Computed values

| formula | symmetry | system | functional | result | observed |
|---|---|---|---|---|---|
| KLiSe₂O₇ | P-1 | - | DFT-r2SCAN | calculated E_gap 4.09 eV | - |
| Pd₂Zn | Pnma | neutral missing Pd atom (v_Pd) | DFT-r2SCAN | ΔM_tot per vacancy 0.00 μB | - |
| BaZnO₂ | Cmcm | - | DFT-r2SCAN | volume 15.5 Å³/atom | BaZnO2 (P3121): volume = 16.84 Å³/atom (diffraction) |
| HgGa₄As₄S | R3m | - | a fit to the RPA's screening (on r²SCAN's bands) | range-separation parameter 1.20 Å⁻¹ | - |
| smirnite (Bi₂O₂(TeO₃)) | - | - | DFT-r2SCAN | E_form -1.27 eV atom⁻¹ | - |
| BaAlH₅ | Pna2₁ | - | DFT-r2SCAN | net magnetic moment μ 0.00 μ_B/atom | - |
| suolunite (Ca2Si2O5(OH)2·H2O) | Fdd2 | - | DFT-HSE06 | calculated E_gap 7.07 eV | - |
| Ru28B12O | P3m1 | no spin | DFT-r2SCAN | E_form -0.11 eV atom⁻¹ | - |
| Y₆CN₂ | C2/m | - | r²SCAN+rVV10 | volume 21.6 Å³/atom | - |
| Cr₅SiB₂ | I4/mcm | - | DFT-r2SCAN | maximum on-site magnetic moment 1.62 μB; magnetization 0.00 T; abs((N_↑ − N_↓)/(N_↑ + N_↓)) at EF 0.00 % | - |
| YCu2Sb2 | Cmcm | (151) surface | DFT-r2SCAN | electron work function 4.32 eV | - |
| GaAl₂Sb₃ | Cc | - | HSE06 with spin-orbit coupling where it matters, at 300 K | HSE06 hole DOS mass 0.49 m_e | - |